Computed values

Formula & Symmetry & Theory & Result & measured \\
\hline
Nb5AlSn2 & I4/mcm & r2SCAN & real part of the dielectric function at 633 nm 2.2; imaginary part of the dielectric function at 633 nm 23 & - \\
Bi2TeSe2 & R3m & HSE06 & computed E$_g$ (direct) 0.80 eV; computed electronic band gap E$_g$ with SOC included 0.00 eV & Bi2TeSe2 (alloy, R-3m): band gap 0.25 eV (ARPES at 10-80 K) \\
triclinic BMnO$_3$ & P$\bar{1}$ & r²SCAN+U & effective hole mass along a direction 3° from the a axis 0.58 mₑ; hole effective mass m$_h$* at 5° from [010] 1.4 mₑ; hole mass 3° off the ab-plane normal 27 mₑ & - \\
rhombohedral Ag$_2$Au$_4$CaMg & R$\bar{3}$m & r2SCAN & total DOS at the Fermi energy calculated with SOC 0.32 per eV per atom & - \\